Simulation summary

According to HSEsol, Na2GaAlTe4 (space group I-42m) has a calculated E_gap of 1.3 eV. According to r2SCAN+rVV10, monoclinic AuLiSe4 (space group P21/m, no. 11) has a calculated E_gap of 0.5 eV. At the HSE06 level, Ge2TeSe (space group P63mc) shows a calculated E_gap of 0.3 eV. At the HSE06 level, antiperovskite OPbSr3 (space group Pm-3m, no. 221) shows a calculated E_gap of 0.2 eV. According to HSE06, orthorhombic F6MgZr (space group Cmcm, no. 63) has a calculated E_gap of 9.1 eV. At the HSE06 level, monoclinic S3SnTi (space group P21/m, no. 11) shows a calculated E_gap of 1.1 eV. At the TASK level, triclinic F11Li7Zn2 (space group P1, no. 1) shows a calculated E_gap of 8.4 eV. At the r2SCAN level, tetragonal Cu2Zr (space group I4/mmm, no. 139) shows a calculated E_gap of 0.0 eV. According to HSE06, Li2MgHfS4 (space group I-4m2) has a calculated E_gap of 1.8 eV. At the HSE06 level, monoclinic Cr2NbO8W (space group Cm, no. 8) shows a calculated E_gap of 1.4 eV. At the HSEsol level, tetragonal AgSe2Y (space group I41/amd, no. 141) shows a calculated E_gap of 1.3 eV. According to r2SCAN, tetragonal H2Mg (space group P4/nmm, no. 129) has a calculated E_gap of 1.8 eV. According to DD-r2SCANH with spin-orbit coupling, tetragonal AgInMg2Te4 (space group I-4, no. 82) has a calculated E_gap of 2.1 eV. According to HSE06, monoclinic O2S3Sb2Sr2 (space group P2/c, no. 13) has a calculated E_gap of 2.2 eV. Measurements on O2S3Sb2Sr2 (P21/c) find a band gap of 2.44 eV (powder, diffuse reflectance). At the DD-r2SCANH with spin-orbit coupling level, rhombohedral GeO (space group R3m, no. 160) shows a calculated E_gap of 2.5 eV. According to r2SCAN, rhombohedral F4LuRb (space group R-3m, no. 166) has a calculated E_gap of 6.9 eV. According to r2SCAN+U, monoclinic Br9Mo2Na3 (space group Cm, no. 8) has a calculated E_gap of 3.4 eV. At the HSE06 level, tetragonal CsHgLiSe2 (space group I-4m2, no. 119) shows a calculated E_gap of 1.7 eV. According to r2SCAN+U, Mn2FeCl6 (space group P-421m) has a calculated E_gap of 3.2 eV. According to r2SCAN, orthorhombic BHO2 (space group Pna21, no. 33) has a calculated E_gap of 7.7 eV. At the PBE level, rhombohedral Pt2RbTe3 (space group R-3m, no. 166) shows a calculated E_gap of 0.6 eV. According to HSE06, monoclinic F4O2SrTe (space group P21/m, no. 11) has a calculated E_gap of 4.9 eV. According to HSE06, orthorhombic LiS2Sb (space group Pnma, no. 62) has a calculated E_gap of 2.4 eV. According to HSE06, trigonal O6PoTi2 (space group P-31m, no. 162) has a calculated E_gap of 2.4 eV. At the r2SCAN level, L12 Ir3Sc shows a calculated E_gap of 0.0 eV. At the r2SCAN level, monoclinic CoFeS3Se (space group Pm, no. 6) (without spin polarization) shows a calculated E_gap of 0.0 eV. According to HSE06, hexagonal BrIrSe (space group P63mc, no. 186) has a calculated E_gap of 2.3 eV. According to an optimally tuned hybrid with spin-orbit coupling, rhombohedral ClLuO (space group R-3m, no. 166) has a calculated E_gap of 7.8 eV. At the PBEsol level, Y3Co2C2 (space group I-4m2) shows a calculated E_gap of 0.0 eV. According to HSE06, orthorhombic Li2PdS2 (space group Cmc21, no. 36) has a calculated E_gap of 1.7 eV. According to HSE06, monoclinic AsCd2P3 (space group Pc, no. 7) has a calculated E_gap of 2.0 eV. At the HSE06 level, orthorhombic BeMoN2 (space group Pnnm, no. 58) shows a calculated E_gap of 1.6 eV.